Simulation summary

Cd2ZnSSe2 (space group I-4m2), (100) surface, 4.2 Å film by DFT (LDA) => computed Eg (direct) 1.963 eV
trigonal ordered In0.5Ga0.5N(11-20) (space group #156), d_slab = 8.4 Å by HSE06@PBE => computed Eg (direct) 1.706 eV; vs experiment: In0.5Ga0.5N (alloy, wurtzite, P63mc): band gap = 1.75 eV (film, 295 K, optical absorption)
Ga2O3, (100) slab, ca. 12 Å thick, outermost gallium exchanged for indium by hybrid DFT (HSE06) => computed Eg (direct) 3.558 eV
chalcopyrite CdSnP2(110), d_slab = 6.3 Å by HSE06@PBE => computed Eg (direct) 1.287 eV; vs experiment: bulk CdSnP2 (chalcopyrite, I-42d): band gap = 1.17 eV (direct, lowest interband transition A)
MgZnO2 (space group P3m1), (11-20) surface, 9.8 Å film by HSE06@PBE => computed Eg (direct) 3.870 eV; vs experiment: MgZnO2 (alloy, P63mc): band gap = 4.5 eV (film)
monoclinic KVSe2(001) (space group #15), d_slab = 5.2 Å by optB88-vdW => computed Eg (direct) 0.431 eV
Al4PAsSb2 (space group R3m), (11-20) surface, 8.4 Å film by DFT (PBE) => computed Eg (direct) 1.172 eV
orthorhombic LaSbO4(010) (space group #60), d_slab = 12.9 Å by DFT (r2SCAN) => computed Eg (direct) 3.471 eV
zinc-blende Si0.5Ge0.5 by DFT (PBEsol) => computed Eg (direct) 1.625 eV
monoclinic Zn6SeTe5(100) (space group #5), d_slab = 19.1 Å by HSE06@PBE => computed Eg (direct) 2.317 eV
trigonal MoSSe (space group #164) by HSE06@PBE => computed Eg (direct) 2.216 eV
cinnabar CdTe (space group P3121), (10-10) surface, 17.0 Å film by DFT (r2SCAN) => computed Eg (direct) 1.137 eV; vs experiment: bulk CdTe (zincblende, F-43m): band gap = 1.43 eV (298 K)